DFT results

Crystal & Symmetry & System & Method & Remark & Result & expt. \\
\hline
orthorhombic PbF$_2$ & - & (010)-oriented surface, 3.9 Å film & DFT (PBEsol) & - & average distance from each atom to its closest neighbor 2.311 Å; slab thickness between the outermost nuclei 2.161 Å; shortest interatomic contact 2.277 Å & - \\
Co3V2Si4 & P-3m1 & - & DFT (PBEsol) & - & density of states N(E) averaged over approximately E$_F$ ± 0.4 eV 0.486 states/eV per atom & - \\
V2CoNiSi2 & R3m & neutral Ni vacancy, 24-atom cell & LAK & - & total spin magnetic moment of the cell 0.006 μ_B; maximum local spin moment 0.140 μ_B & - \\
Ti$_2$PdZn & P4mm & - & DFT (PBE) & - & cell length a 3.192 Å; lattice parameter c 6.170 Å & - \\
Ti$_2$ZrNbGe$_2$Si$_6$ & C222 & - & r2SCAN+D3(BJ)-ATM & - & computed energy band gap 0.00 eV & - \\
SnSi$_3$O$_8$ & Pmmm & - & DFT (PBE) & - & computed energy band gap 2.77 eV & - \\
GeSc$_2$SeTe$_3$ & Imm2 & (010)-oriented surface, 8.7 Å film & DFT (PBEsol) & - & surface energy 0.39 J m-2 & - \\
Fe$_6$AlInC$_2$ & Fm$\bar{3}$m & - & DFT (PBEsol) & doubtful & bulk modulus K 244 GPa & - \\
In$_3$AlSb$_3$P & Pmm2 & - & MACE-MPA-0 (machine-learned potential) & - & polycrystalline shear modulus in the Voigt-Reuss-Hill approximation 20.38 GPa; modulus of elasticity (Hill average) 53.38 GPa; maximum zone-centre vibrational frequency of the computational cell 326.8 cm-1; mixing enthalpy with respect to Pmm2 In$_3$AlP$_4$ and Pmm2 In$_3$AlSb$_4$ 25.83 meV/atom & - \\
ZnSiO$_3$ & Imm2 & - & HSEsol & - & computed largest eigenvalue gap in the neighborhood of the Fermi level 4.371 eV; computed highest occupied to lowest unoccupied eigenvalue gap 4.371 eV & - \\
β-Si$_3$N$_4$ & - & nitrogen-site carbon (CN) (site 1 of 2), 1 in 24 & r2SCAN+rVV10 & doubtful: it includes the strain energy of another functional's geometry & substitutional energy 3.70 eV & - \\
L12 CuNi$_3$ & - & - & PW91 & doubtful & total magnetic moment per atom 0.33 μB per atom & - \\
CaZn$_2$As$_2$ & P$\bar{3}$m1 & - & r2SCAN+rVV10 & doubtful: it includes the strain energy of another functional's geometry & enthalpy of formation -0.79 eV per atom & - \\
SiGe & I$\bar{4}$m2 & (100)-oriented surface, 3.9 Å film, hydrogen-capped & DFT (r2SCAN) & - & EA 2.88 eV & - \\
MgZnIn$_4$O$_8$ & F$\bar{4}$3m & - & SevenNet-0 (machine-learned potential) & - & bulk modulus K 131 GPa & - \\
KTiSe$_2$ & R3m & - & DFT (PBEsol) & - & enthalpy of formation -1.20 eV per atom & - \\
CaRuO$_3$ & I4/mcm & - & DFT (PBEsol) & - & total magnetic moment per atom 0.07 μB per atom & - \\
V$_2$RhCoGe$_2$ & Pmn2$_1$ & (100)-oriented surface, 5.6 Å film & DFT (PBEsol) & - & density of states N(E) averaged over approximately E$_F$ ± 0.2 eV 1.019 states/eV per atom & - \\
HfNb$_2$WO$_8$ & Pmmm & - & DFT (PBE) & doubtful: it includes the strain energy of another functional's geometry & enthalpy of formation -2.50 eV per atom & - \\
monoclinic ZrO$_2$ & - & neutral vacant oxygen site (VO) (4-fold site), 24-atom cell, O-rich & SevenNet-l3i5 (machine-learned potential) & - & E$_f$ 6.43 eV & - \\
ThCr$_2$Si$_2$ & I4/mmm & - & DFT (r2SCAN) & - & density of states N(E) averaged over approximately E$_F$ ± 0.4 eV 0.429 states/eV per atom; maximum local spin moment 2.734 μ_B & ordered moment = 1.2 μB (for Cr, give or take 0.15, at 1.5 K, by neutron diffraction, on a powder) \\
SnZnSe2 & R3m & sheet, 1 layer & PBE0@PBE & - & computed energy band gap 2.78 eV & - \\
TlAlPAs & P3m1 & - & DFT (PBE) & - & computed energy band gap 0.23 eV & - \\
MgZnSe$_2$ & P$\bar{4}$m2 & - & DFT (PBEsol) & - & conduction-band effective mass 0.14 m₀ & - \\